Simulation summary

Li₂Si₂O₅ in Ccc2, orthorhombic by DFT (LDA) → formation energy from the elements -2.96 eV per atom; vs measured: formation enthalpy -2560 kJ/mol (powder, 298.15 K, hydrofluoric acid solution calorimetry)
ZrTiNO in R3m, rhombohedral by DFT (LDA) (remark: doubtful: it includes the strain energy of another functional's geometry) → formation energy from the elements -2.50 eV per atom
Al₂Ga₂As₃Sb in Pmm2, orthorhombic by rSCAN (remark: doubtful: it includes the strain energy of another functional's geometry) → formation energy from the elements -0.46 eV per atom
K₂NaLiTa₄O₁₂ in Amm2, orthorhombic by SevenNet-l3i5 (machine-learned potential) → formation energy from the elements -2.65 eV per atom
Ni2GeSi in Pmc21 by DFT-PBE → formation energy from the elements -0.39 eV per atom
Hf₂Ti₂N₄BrCl₃ in Pm, monoclinic by SevenNet-0+D3(BJ) (machine-learned potential) → formation energy from the elements -1.80 eV per atom
GeSi₃ in C2/m, monoclinic by MACE-MPA-0 (machine-learned potential) → formation energy from the elements 0.01 eV per atom
GeSiP₂ in Cm, monoclinic by r2SCAN+D3(BJ)-ATM → formation energy from the elements -0.09 eV per atom
InTe in R3m, sheet, 1 layer by RPBE+D3 → formation energy from the elements -0.33 eV per atom
NbMoReS₆ in Cm, monoclinic, 2D sheet, 1 layer by r2SCAN+D3(BJ)-ATM → formation energy from the elements -1.01 eV per atom
Al₄As₃Sb in Cm, monoclinic by DFT-PBE → formation energy from the elements -0.38 eV per atom
GeSb₂Te₄ in R3m, rhombohedral by rev-vdW-DF2 → formation energy from the elements -0.11 eV per atom; vs measured: GeSb2Te4 (layered tetradymite-like, R-3m): formation enthalpy -79.14 kJ/mol (298 K, silver-saturated, extrapolated from 455-505 K, EMF of galvanic cells)
TiSn₃S₄Te₄ in R3m, rhombohedral by PET-OMat-S (machine-learned potential) → formation energy from the elements -0.41 eV per atom
Nb₂PdS₆, 2D sheet by SevenNet-0 (machine-learned potential) → formation energy from the elements -0.78 eV per atom
V₃Al₃Bi₂Sb in C2, monoclinic by PET-OMat-S (machine-learned potential) → formation energy from the elements 0.16 eV per atom
InGaSe₂ in P6₃mc, hexagonal, 2D sheet, 1 layer by r2SCAN+D3(BJ) (remark: doubtful: it includes the strain energy of another functional's geometry) → formation energy from the elements -0.60 eV per atom
W4S3Se4Te in Cm by r2SCAN+D3(BJ) → formation energy from the elements -0.66 eV per atom
K4Li2AsP in Amm2 by DFT (LDA) → formation energy from the elements -0.47 eV per atom
NbNBr in P3m1, trigonal, 2D sheet, 1 layer by DFT (LDA) (remark: doubtful: it includes the strain energy of another functional's geometry) → formation energy from the elements -1.09 eV per atom
In₂Ga₃P₅ in R3m, rhombohedral by DFT (LDA) (remark: doubtful: it includes the strain energy of another functional's geometry) → formation energy from the elements -0.29 eV per atom
Na3AsSe3 in P213 by r2SCAN+rVV10 (remark: doubtful: it includes the strain energy of another functional's geometry) → formation energy from the elements -0.95 eV per atom
Sr7Ca in Fm-3m by MACE-MPA-0 (machine-learned potential) → formation energy from the elements 0.01 eV per atom
3R-MoTe₂ by DFT-r2SCAN (remark: doubtful: it includes the strain energy of another functional's geometry) → formation energy from the elements -0.30 eV per atom; vs measured: MoTe2 (P21/m): formation enthalpy -84 kJ/mol (powder, 298.15 K, quoted from O'Hare and Hope)
CrNbSe₄ in Pmn2₁, orthorhombic by DFT-PBE (remark: doubtful: it includes the strain energy of another functional's geometry) → formation energy from the elements -0.67 eV per atom
TaPO5 in C2/c by DFT-r2SCAN → formation energy from the elements -2.84 eV per atom
CrFeNi₄S₈ in F-43m, cubic by DFT-PBEsol → formation energy from the elements -0.47 eV per atom
SnPtS2Se2 in P2/m, sheet, 1 layer by r2SCAN+rVV10 → formation energy from the elements -0.46 eV per atom
chalcopyrite CuBSe₂ in I-42d, tetragonal by PET-OMat-S (machine-learned potential) → formation energy from the elements -0.11 eV per atom
thiospinel ZnCr₂S₄ by DFT-PBE → formation energy from the elements -0.76 eV per atom
Co2NiFe in P4/mmm by DFT-PBE → formation energy from the elements -0.03 eV per atom
CdHg₄ZnSe₃Te₃ in Cm, monoclinic by SevenNet-l3i5 (machine-learned potential) → formation energy from the elements -0.29 eV per atom
Cu₂PBr in R3m, rhombohedral by PET-MAD-S 1.6 (machine-learned potential) → formation energy from the elements -0.06 eV per atom